tetragonal MgTa₂O₆ (P4₂/mnm, no. 136) / r2SCAN meta-GGA / mean atomic volume: 11.4 Å³ per atom [lab value: volume = 11.38 Å³/atom (diffraction)]
triclinic Ag₈Hg₁₆In₇NbSe₃₂ (P1, no. 1) / r2SCAN+rVV10 / mean atomic volume: 28.1 Å³ per atom
B2 NiSi / r2SCAN meta-GGA / mean atomic volume: 11.0 Å³ per atom [lab value: NiSi (Pnma): volume = 12.10 Å³/atom (diffraction)]
hexagonal LuGaO₃ (P6₃cm, no. 185) / HSE06 hybrid DFT / mean atomic volume: 11.9 Å³ per atom
orthorhombic CsCrO₃Cl (Pnma, no. 62) / r2SCAN+rVV10 / mean atomic volume: 20.6 Å³ per atom
Ni7Si (Fm-3m) / r2SCAN meta-GGA / mean atomic volume: 10.5 Å³ per atom
orthorhombic ScNiGe (Pnma, no. 62) / r2SCAN meta-GGA / mean atomic volume: 15.4 Å³ per atom
monoclinic Cd₂₄Zn₇CoO₃₂ (Cm, no. 8) / r2SCAN meta-GGA / mean atomic volume: 15.0 Å³ per atom